Compound; Space group; Case; Method; Result; observed
Mn-Ga compound MnGa4; Im-3m, no. 229; +1.5% uniaxial strain along [111]; PBE; "maximum local spin moment 1.238 μ_B; total energy per atom referenced to zero strain 1.708 meV atom⁻¹; axial stress under uniaxial loading (tensile positive) 2.137 GPa"; unstrained MnGa4 (cubic PtHg4 type, Im-3m): ordered moment 0.8 μB (for Mn, 1.5 K, neutron powder diffraction)
FeAlO3 (iron aluminum oxide); R32, no. 155; at 6 GPa; LDA; maximum local spin moment 3.785 μ_B; -
Li2VO3; Cc; spins ferromagnetic; PBE; maximum local spin moment 0.814 μ_B; -
Mn6AgCu2O12 (manganese silver copper oxide); P-3, no. 147; -; PBE+U; maximum local spin moment 3.850 μ_B; -